compound, symmetry, case, theory, remark, calculated energy band gap [eV], experimental value
Pu, Fddd, "(010) surface, 9.7 Å film", MS-B86bl, -, 0.00, "bulk Pu (γ, orthorhombic, Fddd): band gap = 0 eV (metallic, no gap)"
Cs2TeCl4Br2, I4/mmm, -, r²SCAN, -, 2.47, -
PtSe2Br2, C2/m, "sheet, 1-layer slab", evGW0@r²SCAN, -, 2.08, -
AlRu4Ta2Ti, R-3m, "(11-20) surface plane, 4.3 Å thick", r²SCAN+SOC, -, 0.00, -
Al2AgSrSi, Imm2, "(100) surface plane, 6.3 Å thick", HISS+SOC, -, 0.00, -
Tl2MgSiTe4, I-42m, "(100) surface plane, 8.3 Å thick", r²SCAN, -, 1.24, -
In5AlAsP5, R3, -, HSE, -, 1.65, -
InGa3PAs3, P1, "(010) surface, 8.1 Å film", HSEsol, -, 1.70, -
MnFe3Ni, I4mm, "(110) surface, 9.8 Å film", GGA-PBEsol, doubtful, 0.00, -
InZnPt, -, "(110) film, around 11 Å in thickness", GGA-PBEsol, -, 0.00, -
Cu3Au5, P4/mmm, "(110) surface plane, 4.0 Å thick", HSE, -, 0.00, -
MnMoTa2, P4/mmm, "(110) surface plane, 6.6 Å thick", HSEsol, -, 0.00, -
Bi3AsSe2, C2/c, "(010) surface plane, 13.8 Å thick", HSE, -, 0.00, -
ZnCN2, R-3m, "(11-20) surface, 9.7 Å film", HSE, -, 3.24, bulk ZnCN2 (I-42d): band gap = 4.32 eV (indirect gap)
Rh8Ni, I4/mmm, "(001) surface, 5.6 Å film", GGA-PBEsol, -, 0.00, -
MgCa2Ba, P4mm, "(110) surface plane, 11.6 Å thick", GGA-PBEsol, -, 0.00, -
Pb2AlTi5, I4/mcm, -, HISS, -, 0.00, -
LiRbBr2, P4/nmm, "(001) surface plane, 9.6 Å thick", GGA-PBEsol, -, 3.99, -
Ag5Pt, -, "(10-10) film, ~13 Å thick ({11-20} of the parent hexagonal lattice), outermost Ag replaced by Cu", HSE, -, 0.00, -
CrFeYSi2, I-4m2, "(100) surface plane, 7.7 Å thick", r²SCAN, -, 0.00, -
Cd4Se3Te, Cm, -, HSE06@PBE, -, 1.10, -
Al3Ta2, Fdd2, "(100) surface plane, 4.6 Å thick", r²SCAN, -, 0.00, -
In2Ag2Te3Se, Pc, -, HSE, -, 1.12, -
BaAs3, P21/c, "(110) surface plane, 9.9 Å thick", HSE, -, 0.00, -
V8AlGe2, C2/m, "(100) surface, 10.8 Å film", HSE, -, 0.00, -
RhIr2, P4/mmm, "(110) surface plane, 7.6 Å thick", r²SCAN+SOC, -, 0.00, -
NiCo3, Pmmn, "(100) surface plane, 7.9 Å thick", HSE12s, -, 0.00, -
PtSbSe, P3m1, -, HSE, -, 0.00, -
Cr2SrK2O8, R-3m, -, MN12-SX, -, 4.52, -
La3GeS2, Immm, "(010) surface plane, 8.9 Å thick", GGA-PBEsol, -, 0.00, -
PtCaSi, P213, "(001) surface plane, 9.5 Å thick", HSEsol, -, 0.00, -
Sc8Hf2Zr, P-1, "(110) surface, 8.6 Å film", HISS, -, 0.00, -